Computed values

formula & symmetry & case & theory & volume [Å³ per atom] & experimental value \\
\hline
cubic In$_2$Au & No. 225 & - & r2SCAN & 23.6 & volume 22.91 Å³/atom (diffraction) \\
monoclinic ZrHfSeTe$_3$ & No. 8 & - & HSE06+D3(BJ) & 27.1 & - \\
rhombohedral AlB$_4$P$_3$As$_2$ & No. 160 & - & PET-OMAD-S (machine-learned potential) & 13.9 & - \\
cubic NiRuSc$_2$ & No. 225 & - & vdW-DF3-opt1 & 15.6 & - \\
rhombohedral Zn$_2$Au$_2$Pd & No. 166 & -1.5% biaxial strain in the (0001) plane & r2SCAN & 15.3 & - \\
TaNbVN3 & P3 & - & PBEsol & 10.5 & - \\
BaCaAs2 & P-6m2 & -1% uniaxial strain along [1-100] & HSE06 & 31.4 & - \\
monoclinic VP$_2$ & No. 12 & -1.6% uniaxial strain along [001] & r2SCAN & 13.5 & - \\